Computed values

Q: What does r2SCAN meta-GGA give for SrZnMoF₇ (P2₁/c)?
A: The TDDFT reflectance at 58.4 nm is 5.18 %, the TDDFT reflectance at 30.4 nm is 0.89 %, the absorption length at 58.4 nm (TDDFT) is 9.7 nm and the absorption length at 30.4 nm (TDDFT) is 14.5 nm.

Task: estimate the r²SCAN+rVV10 result for La₇Pb₃O₂ (Cmmm).
Answer: magnetic moment per atom 0.00 μB per atom

Task: estimate the HSE06 hybrid DFT result for Na₂Sn(C₂O₄)₂ (C2/c).
Answer: calculated E_g (direct) 4.14 eV and calculated band-gap energy (incl. SOC) 4.10 eV

Task: estimate the r2SCAN meta-GGA result for Hf₂CoAl₃ (P6₃/mmc).
Answer: calculated density 8.53 g/cm³, ΔE vs. competing phases 0 meV atom⁻¹, energy of cohesion 5.23 eV atom⁻¹ and DOS at the Fermi level 0.50 per eV per atom

Q: What does r2SCAN meta-GGA give for YMg3Ga2 (P6/mmm)?
A: The lowest intraband plasma frequency over all polarization directions is 5.00 eV, the intraband plasma frequency maximised over crystal directions is 5.19 eV, the Drude plasma frequency for E ∥ a is 5.19 eV, the b-axis plasma frequency is 5.19 eV, the c-axis plasma frequency is 5.00 eV and the rms group velocity of electrons at the Fermi energy is 6.24 10⁵ m/s.

Task: estimate the r2SCAN meta-GGA result for 27R-SiC.
Answer: max. principal κ_L (300 K, BTE, r2SCAN) 398.86 W/(m·K)

Q: What does Boltzmann equation in PET-MAD, on a structure that the potential relaxed and DFT didn't give for Ba4Ta2O9 (P321) (temperature: 300)?
A: The κ_C/(κ_P + κ_C) at 300 K (phonon BTE, ML potential) is 42.99 %, the four-phonon scattering rate normalized to the total rate for heat-carrying phonons at 300 K (BTE with MLP force constants) is 16.0 %, the phonon mean free path at 50% cumulative lattice thermal conductivity at 300 K (BTE, machine-learning potential) is 16.5 nm, the lattice thermal conductivity κ_a at 300 K (Boltzmann transport, ML potential) is 0.91 W/(m·K), the BTE-calculated LTC along the b axis at 300 K using a machine-learning force field (MLFF) is 0.91 W/(m·K) and the c-axis phonon thermal conductivity κ_ph at T = 300 K (Boltzmann transport equation, MLFF) is 0.99 W/(m·K).

Q: What does r2SCAN meta-GGA give for Fe₃Ir (P4/mmm)?
A: The volume per atom is 12.7 Å3/atom.

Q: What does HSE06 hybrid DFT give for Ag3Ga3SiS8 (P-4)?
A: The formation energy from the elements is -0.66 eV atom⁻¹.

Task: estimate the DFT (PBEsol) result for a (0001) slab of BaIn₂Ge₂ (P3̄m1).
Answer: γ_surf 0.64 J/m2

Task: estimate the r2SCAN meta-GGA result for ScAl2Ge2 (P-3m1) (wavelength: 633, thickness: 10).
Answer: minimum plasma energy over polarizations 1.50 eV, second-largest principal plasma energy ħω_p as a fraction of the largest 1, R at 633 nm 50 %, plasmonic FOM (−Re ε/Im ε) at 633 nm 0.00, lightness in CIE L*a*b* colour space 75 and color coordinate a* 2

When KNa2Sb (Fm-3m) is measured, the band gap is 1.0 eV.
Task: estimate the HSE06 hybrid DFT result for KNa₂Sb (Fm3̄m).
Answer: calculated band gap E_g 1.41 eV

Experiment gives ThMn2Si2 (I4/mmm) a volume of 16.97 Å³/atom (diffraction).
Q: What does r2SCAN meta-GGA give for ThMn₂Si₂ (I4/mmm)?
A: The volume per atom is 17.6 Å3/atom.

Task: estimate the Boltzmann equation in r²SCAN result for AgMg2InSe4 (Cm).
Answer: r2SCAN coherence fraction κ_C/(κ_P + κ_C) at 300 K 8.13 %, lattice thermal conductivity anisotropy ratio κ_max/κ_min at 300 K (BTE, r2SCAN) 1.81, lattice contribution to the thermal conductivity along the least conducting axis at 300 K, calculated by solving the BTE with the r²SCAN functional 0.94 W/(m·K), r2SCAN average phonon linewidth-to-frequency ratio at 300 K 3.9 % and average κ_L at 300 K (BTE, r2SCAN) 1.27 W/(m·K)

Task: estimate the r2SCAN meta-GGA result for a (110) slab of BaBiO₃ (Pm3̄m).
Answer: vacuum work function 4.57 eV

Task: estimate the r2SCAN meta-GGA result for CaRh₂Si (Pnma).
Answer: formation energy from the elements -0.75 eV atom⁻¹